First-principles data

HISS gives KBrCl2 (P63/mmc) a calculated smallest valence-to-conduction band gap at the same k-point of 4.341 eV.
BEEF-vdW gives 9R-BaO3Ru (applied [1-100]–[11-20] shear of +5.4%) a DOS near E_F (about ±0.4 eV) of 0.640 states/eV per atom, a ΔE vs. the undeformed cell of 6.275 meV atom⁻¹ and a tangential stress of 2.537 GPa.
PET-OMat-S (machine-learned potential) gives BeCdSe2 (Cm, no. 8) (under biaxial strain of -0.75% in the (010) plane) a mean atomic volume of 22.6 Å³/atom.
r2SCAN+D3(BJ) gives Al3C2NTi6 (Cm, no. 8) a calculated energy band gap of 0.00 eV.
DFT (r2SCAN) gives LaB2C2 (I4/mcm) a resistivity ρ at 300 K of 14.0 micro-ohm cm.
DFT (PBEsol) predicts that AgGaSn2 (P4/mmm, no. 123) has a bulk modulus B_0 of 63 GPa.
DFT (r2SCAN) predicts that monoclinic CdH2O2 (under biaxial strain of +1% in the (001) plane) has an ε_s of 7.5.
GW (G₀W₀@r2SCAN) gives Mg3ZnSe4 (R-3m) a calculated smallest valence-to-conduction band gap at the same k-point of 2.506 eV.
vdW-DF-C09 predicts that MgPt2Sc3 (P4/mmm, no. 123) has a heat of formation of -0.88 eV per atom.
mBEEF gives WAlO4 (Cmmm) (+1.2% biaxial strain in the (010) plane) a mean atomic volume of 10.1 Å³/atom. Measurements on unstrained WAlO4 (C2/m) find a volume of 9.78 Å³/atom (diffraction).
DFT (PBEsol) predicts that LiLuTe2 (R-3m, no. 166) has a bulk modulus B_0 of 37 GPa.
DFT-LDA predicts that Ge2HfO8Sn (Cmmm, no. 65) has an effective mass of electrons of 0.30 m0.
PET-OMat-S+D3(BJ) (machine-learned potential) gives ordered CuScS0.5Te1.5 (C2, no. 5) a mean atomic volume of 22.2 Å³/atom.
r2SCAN+D4 predicts that ordered Cs0.5K0.5HI2 (I422, no. 97) has a mean atomic volume of 38.5 Å³/atom.
DFT-LDA predicts that 3R-MoS2 (R3m) (-2% uniaxial strain along [1-100]) has a ΔE vs. the undeformed cell of 5.041 meV atom⁻¹ and a stress along the uniaxial loading direction (positive for tension) of -4.835 GPa.
DFT (PBEsol) gives ordered SrTe0.6S0.2Se0.2 (Cm, no. 8) a hole effective mass m_h* harmonically averaged over directions of 0.377 m0, a VRH shear modulus G of 24.97 GPa, an E_Hill of 61.94 GPa, a maximum zone-centre vibrational frequency of the computational cell of 186.4 1/cm, a Sr5S4Se–Sr5Te4Se mixing energy (C2/m endmembers as reference) of 21.09 meV atom⁻¹ and a Voigt-Reuss-Hill Poisson ratio ν_VRH of 0.240.